We ran HSE06+D3(BJ) on ScHf3Te8 (C2/m) (remark: doubtful: it includes the strain energy of another functional's geometry) and found that its E$_{f}$ is -1.0 eV per atom.
We ran r2SCAN on Nb$_{3}$VB$_{4}$ (Cm) and found that its E$_{f}$ is -0.8 eV per atom.
We ran HSE06 on IrPt$_{4}$Ni$_{7}$ (P$\bar{3}$m1) (remark: doubtful) and found that its E$_{f}$ is -0.3 eV per atom.
When Sr$_{2}$Na$_{4}$SeS$_{3}$ (Cm) is calculated with r2SCAN, the E$_{f}$ is -1.7 eV per atom.
When Cd$_{4}$HgTe$_{5}$ (I$\bar{4}$m2) is calculated with r2SCAN, the E$_{f}$ is -0.5 eV per atom.
We ran r2SCAN on Pd$_{3}$PtNi$_{4}$Sn$_{8}$ (I4mm) and found that its E$_{f}$ is -0.2 eV per atom.
When Sc3CoAg2 (Cmmm) is calculated with PBEsol, the E$_{f}$ is -0.3 eV per atom.
We ran LDA on potassium dichloroiodate(I) (KICl$_{2}$) (C2/c) (remark: doubtful: it includes the strain energy of another functional's geometry) and found that its E$_{f}$ is -1.3 eV per atom.
When K$_{2}$Pt (Fm$\bar{3}$m) is calculated with vdW-DF3-opt1 (remark: doubtful: it includes the strain energy of another functional's geometry), the E$_{f}$ is 0.0 eV per atom.
We ran PET-OMAD-S (machine-learned potential) on Sc$_{6}$As$_{2}$S (C2/m) and found that its E$_{f}$ is -1.2 eV per atom.
We ran HSE06 on majindeite (Mg$_{2}$Mo$_{3}$O$_{8}$) (remark: doubtful: the cell's symmetry or starting geometry may have kept it from a lower structure) and found that its E$_{f}$ is -2.2 eV per atom.
When V8Ru (I4/mmm) is calculated with r2SCAN+SOC (remark: doubtful: it includes the strain energy of another functional's geometry), the E$_{f}$ is -0.2 eV per atom.
We ran mBEEF on Ag3AuSe2 (I4132) (remark: doubtful: it includes the strain energy of another functional's geometry) and found that its E$_{f}$ is -0.1 eV per atom. In experiments on it, the formation enthalpy is -77.17 kJ/mol (powder, 298.15 K, EMF of solid-state galvanic cells).
When NbAu$_{2}$ (P6/mmm) is calculated with BLYP (remark: doubtful: it includes the strain energy of another functional's geometry), the E$_{f}$ is 0.0 eV per atom.
We ran SOGGA on Fr$_{2}$TaOCl$_{5}$ (I4mm) (remark: doubtful: it includes the strain energy of another functional's geometry) and found that its E$_{f}$ is -1.9 eV per atom.
We ran rev-vdW-DF2 on In$_{2}$S$_{5}$ (C2/m) and found that its E$_{f}$ is -0.3 eV per atom.